formula  symmetry  case  method  remark  average volume per atom [Å³/atom]  experiment
trigonal Mo2ZrO8  No. 164  -1% uniaxial strain along [1-100]  r2SCAN+D3(BJ)  doubtful: it relaxed to a cell whose proportions differ from the given one's by over 8%  15.0  unstrained Mo2ZrO8 (C2/c): volume 13.00 Å³/atom (diffraction)
tetragonal Zn4CdO5  No. 139  -  MACE-MPA-0 (machine-learned potential)  -  11.0  -
orthorhombic NiIrFeTa  No. 47  -  r2SCAN  -  13.3  -
tetragonal Cu3Ta2  No. 129  -  PBEsol  -  14.0  -
trigonal SnPtHf6  No. 143  -  r2SCAN  -  20.4  -
cubic GaCoFeRu  No. 216  -  PBEsol  -  12.2  -
orthorhombic MoTa4Si3  No. 65  at 2 GPa  PBEsol  -  15.4  -
orthorhombic TaGaPb4O8  No. 65  at 2 GPa  PBEsol  -  14.0  -
Cd4ZnSTe4  Cm  -  PBEsol  -  30.7  -
triclinic Sc2BaTe4O12  No. 2  -2.4% uniaxial strain along [100]  PET-OMat-S (machine-learned potential)  -  17.6  -
CoNiSi  Pnma  at 20 GPa  PBEsol  -  9.7  -
monoclinic Bi2AlIn  No. 8  -  MACE-MPA-0 (machine-learned potential)  -  36.2  -